Computed values

Crystal, Symmetry, System, Method, Remark, Result, experiment
MgZnO2, C222, -, DFT-HSE06, -, calculated VBM–CBM gap 3.7 eV, Mg0.5Zn0.5O (alloy): band gap = 4.5 eV (film)
Nb2LuYO8, "C2, No. 5", -, DFT-r2SCAN, -, hole effective mass (harmonic mean over directions) 1.823 mₑ; highest Gamma-point phonon wavenumber of the calculated cell 811.5 cm-1; enthalpy of mixing ΔH_mix from the C2/c end members YNbO4 and LuNbO4 1.250 meV atom⁻¹, -
Rb2Ag2TiSe4, C222, -, HISS, -, calculated VBM–CBM gap 2.4 eV, -
GaAl5SbAs5, P3m1, -4.5% biaxial strain in the (0001) plane, DFT-HSE06, without LO-TO splitting, ω_max(Γ) 417 cm-1, -
AlInN2, "P3m1, No. 156", at 2 GPa, DFT-r2SCAN, -, calculated VBM–CBM gap 1.4 eV, "Al0.5In0.5N (alloy, wurtzite, P63mc): optical gap = 2.56 eV (film, sputtered on sapphire, degenerate n-type 10^20-10^21 cm-3, Burstein-Moss shifted)"
Ru3Sc2Ta, "P4/mmm, No. 123", on the lattice of TaTi2Ru3, DFT-PBEsol, -, density of states within about 0.2 eV of the Fermi energy 0.288 states/eV per atom, -
L11 PtAg, R-3m, -, PBEsol+SOC, -, density of states within about 0.2 eV of the Fermi energy 0.450 states/eV per atom, -
Al5NP4, "R3m, No. 160", -, DFT-PBEsol, -, E_f -0.6 eV/atom, -
Cu2NiW, "P4mm, No. 99", -, r2SCAN+rVV10, -, E_f 0.1 eV/atom, -
Ba2AuO2Cl, R-3m, -1% biaxial strain in the (11-20) plane, DFT-r2SCAN, -, cell parameter along the c axis 28.70 Å; density 5.794 g/cc; average nearest-neighbor distance ⟨d_NN⟩ 2.402 Å; shortest Cl–neighbor distance in the first coordination shell 3.299 Å; distance from chlorine to the furthest atom in its first coordination sphere 3.751 Å; strain perpendicular to the (11-20) plane 1.020 %, -
Au2Ti2C, "R-3m, No. 166", -, DFT-HSE06, doubtful: it includes the strain energy of another functional's geometry, E_f -0.6 eV/atom, -
PbSbO2Br, "P2_1/m, No. 11", -, r2SCAN+rVV10, -, calculated VBM–CBM gap 2.7 eV, "PbSbO2Br (alloy, I4/mmm): band gap = 2.67 eV (UV/Vis diffuse reflectance)"